DFT results

thortveitite (Sc2Si2O7) was studied in rigid-ion Morse (force field), where its volume equals 11.7 Å³/atom. Experiment gives it a volume of 11.47 Å³/atom (diffraction).

C5 Ti4 (I4/m) was studied in AM05 (remark: doubtful: it includes the strain energy of another functional's geometry), where its formation energy equals 0.02 eV/atom.